First-principles data

ZrO2 (space group I41/amd) | PET-MAD, harmonic (on a structure that the potential relaxed and DFT didn't) | lowest Γ-point optical phonon frequency from a machine-learned potential (negative if imaginary) 122 cm⁻¹ | highest zone-centre mode wavenumber from an ML force field neglecting LO/TO splitting 614 cm⁻¹ | lowest phonon frequency at cell-doubling wavevectors from a machine-learning potential (negative if imaginary) -2 cm⁻¹ | MLIP maximum phonon frequency 815 cm⁻¹; vs experimental value: ZrO2 (monoclinic, P21/c): highest zone-centre phonon 753 cm⁻¹ (powder, Raman spectroscopy)
Ba2ZnI2Cl4 (space group I4/mmm) | r2SCAN+rVV10 | formation energy per atom -2.1 eV/atom
monoclinic Li2HfSe3 (space group C2/m, No. 12) | r²SCAN (remark: without LO-TO splitting) | maximum zone-center phonon frequency (no LO-TO splitting) 290 cm⁻¹
orthorhombic CsSrPSeS3 (space group Pnma, No. 62) | r2SCAN+rVV10 | shear modulus μ 11.9 GPa | E 30.9 GPa
In2IBr (space group Pmmn) | r2SCAN+rVV10 | formation energy per atom -0.6 eV/atom
orthorhombic ZnGaON (space group Pmn21, No. 31) | r2SCAN+rVV10 | frequency of the lowest Γ-point optical mode 109 cm⁻¹ | highest zone-centre vibrational frequency including the LO shift 721 cm⁻¹ | average polar-mode frequency ⟨ω⟩ 389 cm⁻¹
cubic RuPdBe2 (space group Fm-3m, No. 225) | r²SCAN | magnetic moment per atom 0.0 Bohr magnetons per atom
monoclinic PdGeS3 (space group C2/m, No. 12), temperature: 300, bands: hse06, carriers: holes, doping: 19 | AMSET (r2SCAN's bands fitted to HSE06's, with spin-orbit coupling) | Seebeck coefficient calculated with AMSET at 300 K and a hole concentration of 10¹⁹ cm⁻³ 488 μV K⁻¹
rhombohedral Zn4N2Te (space group R3, No. 146) | r²SCAN | mean atomic volume 21 Å³ per atom
trigonal KBa2Au3 (space group P-3m1, No. 164), wavelength: 633, thickness: 10 | GGA-PBE | chroma in the L*a*b* color space 28 | solar absorptance α_s (flat surface) 52 % | VLT of a 10 nm film 74 % | width of the photon-energy interval showing hyperbolic behaviour 0.00 eV
HfO(ClO2)2 (space group C222) | r²SCAN | mean atomic volume 18 Å³ per atom
NdTaO4 (space group P21/c) | HSE06 (remark: 4f levels left out) | calculated electronic band gap 5.2 eV
tetragonal K2HgSnS4 (space group I-42m, No. 121) | r²SCAN | ρ_calc 4.21 g/cm^3 | energy relative to competing phases 0 meV/atom | cohesive energy of the solid 3.04 eV/atom
RbHgAuSe2 (space group Cmme) | r2SCAN+rVV10, averaged at 300 K | ⟨m_h*⟩ 0.66 m₀
orthorhombic K3SbS4 | r2SCAN, of the electrons alone, at long wavelengths | optical index n 1.897 | Δn 0.017
tetragonal PdAu2Zn (space group P4/mmm, No. 123) | r²SCAN | magnetic moment per atom 0.0 Bohr magnetons per atom